{"compound": "Ca2AgSn", "space_group": "P4/mmm, tetragonal", "method": "r2SCAN+SOC", "enthalpy of formation [eV atom⁻¹]": -0.51}
{"compound": "Sc2Ga2AlAs5", "space_group": "I-4m2, tetragonal", "method": "r²SCAN", "mh* (harmonic average over directions) [m_e]": 0.563}
{"compound": "Al2InP3", "space_group": "P3m1, trigonal", "method": "PBEsol on HSE06 bands+SOC", "one-third of the trace of the electron mobility tensor at room temperature [cm²/(V s)]": 325.7, "basal-plane component of the electron mobility tensor at room temperature [cm²/(V s)]": 335.1, "c-axis electron mobility at room temperature [cm²/(V s)]": 306.9, "isotropically averaged hole mobility (T = 300 K) [cm²/(V s)]": 109.2, "basal-plane hole mobility at room temperature [cm²/(V s)]": 154.0, "μh,c (300 K) [cm²/(V s)]": 19.72}
{"compound": "Na3H2At", "space_group": "I4/mmm", "method": "r²SCAN", "average volume per atom [Å³/atom]": 21.1}
{"compound": "Sc4As3Se", "space_group": "Pm-3m", "method": "HSE", "N(E) within ~0.2 eV of EF [states/eV per atom]": 0.187}
{"compound": "TaNiCuSi2", "space_group": "I-4m2, tetragonal", "method": "SG4", "bulk modulus B [GPa]": 204}
{"compound": "Mg2CdZnTe4", "space_group": "I-4, tetragonal", "method": "GGA-PBEsol", "enthalpy of formation [eV atom⁻¹]": -0.60}
{"compound": "W4Nb3", "space_group": "R-3m, rhombohedral", "system": "on the lattice of Ta4Nb3", "method": "HSE", "N(E) within ~0.2 eV of EF [states/eV per atom]": 0.537}
{"compound": "KTe", "space_group": "Pbam", "method": "r²SCAN", "remark": "doubtful", "direction-averaged optical dielectric constant": 6.135, "long-wavelength refractive index n∞ averaged over polarisation directions": 2.477}
{"compound": "SrCa2Zr3N6", "space_group": "C2/m", "method": "MS2", "remark": "doubtful: it includes the strain energy of another functional's geometry", "mixing enthalpy with respect to R-3m CaZrN2 and R-3m SrZrN2 [meV per atom]": 14.96}
{"compound": "chalcopyrite AgGaS2", "system": "+1.5% uniaxial strain along [001]", "method": "WC", "remark": "without LO-TO splitting", "highest-frequency Γ mode without LO–TO splitting [cm^-1]": 352, "experiment": "unstrained AgGaS2 (I-42d): highest zone-centre phonon = 368 cm⁻¹ (a transverse E mode)"}
{"compound": "CuNbO3", "space_group": "C2/m, monoclinic", "method": "HSE", "theoretical minimum vertical band gap [eV]": 2.422, "experiment": "smallest direct gap = 2.09 eV (powder, diffuse reflectance)"}
{"compound": "Lu2Si2O7", "space_group": "Fd-3m, cubic", "method": "DD-RSH-CAM", "theoretical minimum vertical band gap [eV]": 9.003, "experiment": "Lu2Si2O7 (C2/m): optical gap = 7.15 eV (10 K, exciton peak in synchrotron VUV luminescence excitation)"}
{"compound": "Lu2BiSbO6", "space_group": "R3, rhombohedral", "system": "+1% biaxial strain in the (0001) plane, other dimensions held", "method": "GGA-PBEsol", "E_strained − E_unstrained [meV per atom]": 1.478, "avg. in-plane stress (+ = tension) [GPa]": 1.500}
{"compound": "Ga5P4As", "space_group": "I-4m2, tetragonal", "method": "GGA-PBEsol", "single-crystal elastic constant C13 [GPa]": 58.08, "single-crystal elastic constant C33 [GPa]": 128.9, "single-crystal elastic constant C44 [GPa]": 64.85, "Poisson's ratio νH in the Hill approximation": 0.243, "empirical-model Hv [GPa]": 7.706, "isotropic aggregate VP [km s⁻¹]": 5.829}
{"compound": "CsRb2TeF", "space_group": "P4/mmm, tetragonal", "method": "r²SCAN", "lowest ω_opt(Γ) (< 0 if imaginary) [cm^-1]": 39.42}
{"compound": "Cu2HgTiSSe3", "space_group": "Cm", "method": "DFT-LDA", "remark": "doubtful: it includes the strain energy of another functional's geometry", "enthalpy of formation [eV atom⁻¹]": -0.50}
{"compound": "NbTa2Mo", "space_group": "Fm-3m, cubic", "method": "GGA-PBEsol", "remark": "without LO-TO splitting", "highest-frequency Γ mode without LO–TO splitting [cm^-1]": 218}
{"compound": "SrCu2O2", "space_group": "I41/amd, tetragonal", "method": "HSE", "remark": "without LO-TO splitting", "highest-frequency Γ mode without LO–TO splitting [cm^-1]": 605}
{"compound": "BaSr2CdTe4", "space_group": "Cmmm, orthorhombic", "method": "SCAN", "enthalpy of formation [eV atom⁻¹]": -1.51}
{"compound": "CdTa2O6", "space_group": "C2/m, monoclinic", "method": "RPA@r2SCAN", "enthalpy of formation [eV atom⁻¹]": -2.66}
{"compound": "Cu3Ga3SiSe8", "space_group": "P-4, tetragonal", "method": "optPBE-vdW", "enthalpy of formation [eV atom⁻¹]": -0.46}
{"compound": "K2AuF", "space_group": "R-3m, rhombohedral", "method": "r²SCAN", "calculated density [g/cm^3]": 4.692, "nearest-neighbor distance averaged over all atoms [angstrom]": 2.864, "unit-cell edge length a [angstrom]": 4.043, "cell length c [angstrom]": 22.06, "average of the 3 shortest interatomic distances from the K site [angstrom]": 2.740}
{"compound": "Lu10CuAu", "space_group": "I4/mmm, tetragonal", "system": "+2.4% uniaxial strain along [001]", "method": "PET-OMAD-S (machine-learned potential)", "remark": "without LO-TO splitting", "highest-frequency Γ mode without LO–TO splitting [cm^-1]": 112}